| Compound | Symmetry | Case | observed | Method | Remark | Highest Γ-point phonon frequency [cm⁻¹] |
|---|---|---|---|---|---|---|
| ordered In$_{0.75}$Ga$_{0.25}$P | Amm2 | +0.75% biaxial strain in the (001) plane | - | PET-OMat-S (machine-learned potential) | without LO-TO splitting | 321 |
| Cu$_{3}$PSe$_{4}$ | I$\bar{4}$2m | - | - | PET-OMAD-S (machine-learned potential) | without LO-TO splitting | 352 |
| Zn$_{2}$GeO$_{4}$ | R$\bar{3}$ | -2% uniaxial strain along [0001] | unstrained Zn2GeO4 (R-3): highest zone-centre phonon 802 cm⁻¹ (micro-Raman) | rigid-ion Morse (force field) | without LO-TO splitting | 889 |
| LaNiO6Br | P312 | - | - | HISS | not the ground state; without LO-TO splitting | 765 |